Simulation summary

formula & symmetry & case & method & remark & result & experiment \\
\hline
rhombohedral indium gallium zinc oxide & R3m, #160 & -4.5% [0001] uniaxial strain & DFT (r2SCAN) & - & strain energy 14.03 meV per atom; uniaxial stress σ (positive in tension) -8.269 GPa & - \\
B2 AuMg & Pm-3m, #221 & - & rVV10 & without LO-TO splitting & top zone-centre optical mode 185 cm⁻¹ & - \\
ε-triiron nitride & - & - & DFT (PBE) & - & N(E) within ~0.2 eV of EF 0.767 states/eV per atom; spin polarization near EF -48.21 %; maximum local spin moment 2.109 μB & ordered moment = 2 μB (powder, for Fe, SQUID magnetometry) \\
CsKTe & F-43m & on the lattice of CsKSe & DFT (PBEsol) & - & lowest optical-branch frequency at the BZ center (negative for an imaginary mode) 99.45 cm⁻¹; relative permittivity εr (electronic contribution, averaged over directions) 3.854 & - \\
orthorhombic NbWV2O8 & Cmm2, #35 & - & WC & doubtful: it includes the strain energy of another functional's geometry & formation enthalpy -2.39 eV per atom & - \\
monoclinic ordered Sn0.5Ge0.25Si0.25O2 & Pm, #6 & +0.5% (001) biaxial strain & MACE-MPA-0 (machine-learned potential) & - & strain energy 0.504 meV per atom; mean in-plane stress σ∥ (positive = tensile) 1.516 GPa & - \\
trigonal Cd3S2Se & P3m1, #156 & -2% (10-10) biaxial strain & DFT (PBEsol) & - & cell volume per atom 25.3 Å3/atom & - \\
orthorhombic ZrTaW2Si8 & C222, #21 & - & DFT (PBEsol) & - & maximum first-shell bond length around tantalum 3.247 Å & - \\
orthorhombic ordered LiFeP0.25As0.75 & Amm2, #38 & - & MACE-MPA-0 (machine-learned potential) & - & cell volume per atom 14.2 Å3/atom & - \\
cubic Ba2TiRuO6 & Fm-3m, #225 & initial space group: Fm-3m & DFT (PBE) & - & electronic density of states at the Fermi level N(EF) 0.234 states/eV per atom; spin polarization near EF -99.92 %; maximum local spin moment 1.351 μB & - \\
orthorhombic ordered Hf0.75Ti0.25N & Cmmm, #65 & - & DFT (PBEsol) & - & lattice parameter along the a axis 6.263 Å; cell parameter along the b axis 8.881 Å; lattice constant c 3.148 Å; calculated density 12.13 g cm⁻³; average nearest-neighbor distance 2.208 Å & - \\
indium monoantimonide & - & - & DFT (PBEsol) & - & bulk modulus B0 44 GPa & bulk modulus = 46.5 GPa (zincblende, ultrasonic) \\
RhHgPb4 & I422 & - & PET-OMAD-S (machine-learned potential) & - & cell volume per atom 24.5 Å3/atom & - \\
monoclinic Sc3InGa2N6 & C2, #5 & - & hybrid DFT (HSE06) & - & calculated lowest direct band-gap energy E_dir 2.918 eV & - \\
orthorhombic calcium diiodide & Pnnm, #58 & -0.8% [010] uniaxial strain & DFT (PBEsol) & - & maximum first-shell bond length around iodine 3.120 Å; mean strain normal to the load axis 0.331 % & - \\
monoclinic ordered InTe0.25Se0.25S0.5 & Pm, #6 & -2.25% biaxial strain in (001), no Poisson relaxation & DFT (PBEsol) & doubtful: the gap is so narrow that the bands may be crossed or inverted & calculated bandgap energy 0.14 eV & - \\